Cd$_{4}$MgS$_{5}$SeZn [Pm] was studied in LDA, where its hole effective mass m$_{h}$* harmonically averaged over directions equals 0.339 m_e and its mixing energy relative to MgCd$_{4}$ZnSe$_{6}$ and MgCd$_{4}$ZnS$_{6}$ in the Pm structure equals 11.84 meV per atom. w-BN was studied in SevenNet-0 (machine-learned potential), where its formation energy per atom equals -1.24 eV per atom. In the lab, it shows a formation enthalpy of -263.2 kJ/mol (powder, 298.15 K, fluorine bomb calorimetry). The (010) surface of HfSnO4 [P21/m] (5.2 Å film) was studied in PBEsol (remark: doubtful: it includes the strain energy of another functional's geometry), where its surface formation energy equals 1.75 J/m^2. Within PBEsol, the (11-20) facet of ordered In$_{0.5}$Ga$_{0.25}$Al$_{0.25}$N [R3m] (6.7 Å thick layer) is found to have an average nearest-neighbor distance ⟨d$_{NN}$⟩ of 1.943 Å, a geometric slab thickness excluding atomic radii of 5.527 Å and a shortest interatomic distance of 1.794 Å.